First-principles data

trigonal Mg$_3$Pd$_4$Hg$_2$ (P$\bar{3}$m1) | MACE-MPA-0 (machine-learned potential) | lowest zone-center optical phonon frequency (negative if imaginary): 35.75 cm⁻¹
ZnAl2O4 spinel (Fd-3m), +2.4% biaxial strain in the (111) plane | PET-MAD-S 1.6 (machine-learned potential) | energy difference ΔE with respect to the unstrained lattice: 14.00 meV per atom | mean in-plane stress (negative in compression): 9.621 GPa
tetragonal Ta$_8$Ge (I4/mmm) | PET-OMat-S (machine-learned potential) | elastic stiffness constant C$_{44}$: 72.60 GPa | ν$_{VRH}$: 0.377 | polycrystalline longitudinal sound velocity: 3.950 km/s | aggregate shear-wave velocity V$_S$: 1.754 km/s | θ$_D$^el: 225.0 K
Lu4AsTe3 (Cmmm), at 1.5 GPa | r2SCAN (remark: doubtful) | longest Te bond length in the first coordination shell: 3.185 Å
Pd5AuBi (P4/mmm) | PET-MAD-S 1.6 (machine-learned potential) | bulk modulus K: 134 GPa
monoclinic In$_4$S$_2$Se$_3$Te (Pm) | LDA | mean atomic volume: 25.0 Å3/atom
AuCl3 (P21/c), at 2 GPa | r2SCAN+D3(BJ) | lattice parameter a: 6.176 Å | cell parameter along the b axis: 10.66 Å | lattice parameter c: 6.019 Å | crystal density: 5.408 g/cm³ | mean nearest-neighbour (NN) spacing: 2.281 Å | minimum distance from Au to its nearest neighbors: 2.258 Å; vs experiment: AuCl3 (P21/c): a = 6.57, b = 11.04, c = 6.44 Å (X-ray cell quoted from Acta Cryst. 11, on the paper's own axes); AuCl3 (P21/c) at ambient pressure: density = 4.67 g/cm³
InAlAs2 (P3m1), -1% biaxial strain in the (11-20) plane | r2SCAN | mean atomic volume: 25.2 Å3/atom
monoclinic Cs8SeSTe2 (P2/m, No. 10) | HSE06 | ΔH$_f$: -1.13 eV per atom
hexagonal K$_6$AsBi (P$\bar{6}$m2), ε$_{biax}$ = -0.5% in the (10$\bar{1}$0) plane | TPSS | computed electronic band gap: 0.17 eV
orthorhombic LaMnAl$_4$ (Pmma) | r2SCAN | near-Fermi-level density of states (DOS, window half-width ≈ 0.4 eV): 0.392 states/eV per atom | spin polarisation near the Fermi level: -49.81 % | maximum spin magnetic moment on a single atom: 2.364 μB
15R-ZnS (R3m), +1.5% biaxial strain in the (0001) plane | Stillinger-Weber (force field) | mean atomic volume: 20.0 Å3/atom; vs experiment: unstrained ZnS (15-layer polytype, R3m): volume = 19.85 Å³/atom (diffraction)
orthorhombic NbWRu2Co2 (Imm2) | r2SCAN | near-Fermi-level density of states (DOS, window half-width ≈ 0.2 eV): 0.932 states/eV per atom | spin polarisation near the Fermi level: -4.08 % | maximum spin magnetic moment on a single atom: 1.724 μB
orthorhombic CeCoAl$_4$ (Cmcm) | PBEsol+SOC | near-Fermi-level density of states (DOS, window half-width ≈ 0.4 eV): 1.248 states/eV per atom
orthorhombic Rh$_2$Sn$_3$Pb (Fmm2) | PET-OMat-S (machine-learned potential) | ΔH$_f$: -0.31 eV per atom
trigonal PbZn$_7$O$_8$ (P3m1), ε$_{biax}$ = +1.5% in the (0001) plane | HSE06 | computed minimum direct band gap: 3.257 eV